Calculated properties

Pd2Cu3In (P-62m, no. 189) by DFT-PBEsol (remark: without LO-TO splitting) → ω_max(Γ) 233 cm⁻¹
half-Heusler YNiBi (F-43m, no. 216), P = 4 GPa by DFT-PBEsol (remark: doubtful: the gap is so narrow that the bands may be inverted) → average electron effective mass 0.69 m_0
V3S5Se (Cm, no. 8) by DFT (LDA) (remark: doubtful: it includes the strain energy of another functional's geometry) → formation energy per atom -1.00 eV per atom
rock-salt TiC (Fm-3m, no. 225), under uniaxial strain of +1% in the [111] direction by DFT (r2SCAN) → average volume per atom 10.2 Å³ per atom [expt.: unstrained TiC (Fm-3m): volume = 10.13 Å³/atom (diffraction)]
LaNiO4 (P-1, no. 2), under uniaxial strain of +2% in the [001] direction by DFT-PBEsol → magnetic moment 0.16 μB per atom
CsKSe (R-3m, no. 166) by r²SCAN+D4 → formation energy per atom -1.26 eV per atom
Mg2CoCu3 (R-3m, no. 166) by PET-OMat-S (machine-learned potential) → G_H 45.28 GPa, E_VRH 117.6 GPa, second-order elastic constant C11 164.3 GPa, second-order elastic constant C12 60.06 GPa, second-order elastic constant C13 64.73 GPa, second-order elastic constant C33 171.0 GPa
Mo2CuAl (P4/mmm), on the lattice of Ti2CuAl by hybrid DFT (HSE06) (remark: without LO-TO splitting) → ω_max(Γ) 348 cm⁻¹